Al2PCl (space group P-6m2) by DFT (LDA) -> density of states within about 0.2 eV of the Fermi level 0.277 states/eV per atom
Cu$_2$InGaO$_4$ (copper indium gallium oxide) (space group P$\bar{3}$m1, trigonal) by GW (G₀W₀@PBEsol) -> calculated smallest direct gap 2.011 eV
AlGa₂InO₆ (space group P3̄m1, trigonal), -0.75% (101̄0) biaxial strain by DFT-PBEsol (remark: doubtful) -> hole mass (harmonic mean over directions) 1.738 m_e
SiGe (space group Cm, monoclinic), [001]–[010] shear strain: +2.25% by GFN1-xTB (tight binding) -> energy relative to the unstrained cell 1.069 meV/atom, shear stress 0.657 GPa
Ag2S (space group Cmcm), +1.2% biaxial strain in the (100) plane by PBE0 -> calculated band gap 2.50 eV; vs experiment: unstrained Ag2S (monoclinic phase I (distorted anti-PbCl2 type), P21/c): band gap 0.9 eV (synchrotron IR transmission)
Cd$_2$ZnSe$_3$ (cadmium zinc selenide) (space group I$\bar{4}$m2, tetragonal), (001) biaxial strain, ε = -2% by DFT-PBE -> volume 27.2 Å³/atom
reidite (ZrSiO4) (space group I41/a), +2% biaxial strain in the (100) plane by DFT-r2SCAN -> calculated smallest direct gap 4.766 eV
NbAs (space group I41md), +3% uniaxial strain along [100] by DFT-r2SCAN (remark: without LO-TO splitting) -> highest zone-center phonon frequency 263 cm-1; vs experiment: unstrained NbAs (body-centred tetragonal, non-centrosymmetric (C4v), I41md): highest zone-centre phonon 275 cm⁻¹ (single crystal, 300 K, Raman spectroscopy)
Ir-Co-Al compound IrCoAl$_2$ (space group P4/mmm, tetragonal), under uniaxial strain of +2% in the [110] direction, other dimensions fixed by rSCAN -> density of states within about 0.2 eV of the Fermi level 0.200 states/eV per atom, mean Fermi velocity 6.744 10⁵ m/s, spin polarisation near the Fermi level 36.39 %, largest spin moment on one atom 0.597 μB
Na-In-Ga compound Na$_2$InGa (space group F$\bar{4}$3m, cubic) by SevenNet-l3i5 (machine-learned potential) (remark: without LO-TO splitting) -> highest zone-center phonon frequency 163 cm-1
Zr$_4$SSe$_5$Te$_2$ (space group Pm, monoclinic) by MACE-MPA-0 (machine-learned potential) (remark: doubtful: it includes the strain energy of another functional's geometry) -> formation energy -1.14 eV/atom
4H-silicon carbide, P63mc starting geometry (form 2) by PET-OMat-S (machine-learned potential) (remark: doubtful: it includes the strain energy of another functional's geometry) -> formation energy -0.26 eV/atom; vs experiment: formation enthalpy -66.6 kJ/mol (4H)
Ba$_2$YCu$_5$S$_6$ (barium yttrium copper sulfide) (space group C2/m, monoclinic) by MACE-MPA-0 (machine-learned potential) -> formation energy -1.11 eV/atom
LiBGeO$_4$ (space group I$\bar{4}$, tetragonal), [110]–[001] shear strain: +1.5% by DFT-PBE (remark: without LO-TO splitting) -> highest zone-center phonon frequency 895 cm-1
ZrTaSe$_4$ (zirconium tantalum selenide), nanosheet, biaxial in-plane strain ε = +1.6% by DFT-PBE -> density of states within about 0.2 eV of the Fermi level 0.409 states/eV per atom
ScAl2 (space group Fd-3m), on the lattice of DyAl2 by CHGNet 0.3.0 (machine-learned potential) -> longitudinal speed of sound in a polycrystal 4.323 km/s, transverse speed of sound in a polycrystal 1.123 km/s, elastic Debye temperature 139.9 K
lanthanum oxytelluride (space group I4/mmm, tetragonal), (001) biaxial strain, ε = +1% by PET-OMat-S (machine-learned potential) -> volume 23.0 Å³/atom; vs experiment: unstrained La2O2Te (I4/mmm): volume 22.26 Å³/atom (diffraction)
In$_3$GaAs$_4$ (indium gallium arsenide) (space group P$\bar{4}$3m, cubic), ε_[111] = +1.6%, uniaxial by DFT-PBE -> volume 28.3 Å³/atom
Sn$_4$Ge$_9$Si$_3$ (space group Cm, monoclinic), (100) biaxial strain, ε = -1% by DFT-PBE -> longest distance from Sn to its first shell of neighbours 2.791 Å, strain normal to the (100) plane 0.408 %
purple plague (AuAl2) (space group Fm-3m), +0.75% uniaxial strain along [001] by DFT-PBEsol -> density 7.702 g/cm³, mean distance to the nearest neighbour 2.600 Å, shortest distance from Au to its first shell of neighbours 2.600 Å, longest distance from Au to its first shell of neighbours 2.600 Å, mean transverse strain -0.294 %; vs experiment: unstrained AuAl2 (fcc, Fm-3m): density 7.71 g/cm³ (X-ray density from lattice constant)
SnSi$_4$C$_5$ (space group Cm, monoclinic), under uniaxial strain of +1% in the [010] direction, other dimensions fixed by DFT-PBEsol -> hole mass (harmonic mean over directions) 0.637 m_e, energy relative to the unstrained cell 1.492 meV/atom, uniaxial stress, positive in tension 4.240 GPa
Li2MnNiO4 (space group Imma) by PBE+U -> lattice constant a 5.801 Å, lattice constant b 5.908 Å, lattice constant c 8.303 Å
ZrTiCo$_2$As$_2$ (zirconium titanium cobalt arsenide) (space group P$\bar{4}$m2, tetragonal) by DFT-r2SCAN -> formation energy -0.87 eV/atom
A15 Mo3Ga (space group Pm-3n) by DFT-PBE -> volume 15.3 Å³/atom; vs experiment: volume 15.06 Å³/atom (40 K, diffraction)
VTi3Si8 (space group Amm2) by PET-MAD-S 1.6 (machine-learned potential) -> bulk modulus 135 GPa
Ti$_4$Co$_7$Ge$_6$ (titanium cobalt germanide) (space group Im$\bar{3}$m, cubic) by DFT-PBE -> volume 13.2 Å³/atom
ScInN$_2$ (scandium indium nitride) (space group R$\bar{3}$m, rhombohedral), (11$\bar{2}$0) biaxial strain, ε = +1% by DFT-PBEsol -> volume 12.0 Å³/atom
Li2CaSiO4 (space group P3121) by rigid-ion Morse (force field) -> elastic constant C44 55.71 GPa, Poisson's ratio (Hill average) 0.338, longitudinal speed of sound in a polycrystal 7.265 km/s, transverse speed of sound in a polycrystal 3.594 km/s, elastic Debye temperature 538.2 K
Bi$_2$TeO$_6$ (space group R$\bar{3}$, rhombohedral) by MACE-MPA-0 (machine-learned potential) -> bulk modulus 24 GPa
Hf$_2$N$_2$Se (space group P$\bar{3}$m1, trigonal), in the Hf$_2$N$_2$S lattice by DFT-r2SCAN -> mean distance to the nearest neighbour 2.247 Å, mean distance from the Se site to its 12 nearest neighbours 2.975 Å
HfWO$_4$ (hafnium tungsten oxide) (space group Pc, monoclinic), (001) biaxial strain, ε = +1% by DFT-PBE -> density of states within about 0.4 eV of the Fermi level 0.367 states/eV per atom, energy relative to the unstrained cell 2.129 meV/atom, mean in-plane stress, positive in tension 3.177 GPa
BiAlPAs (space group P3m1, trigonal) by DFT-r2SCAN -> density of states within about 0.4 eV of the Fermi level 0.288 states/eV per atom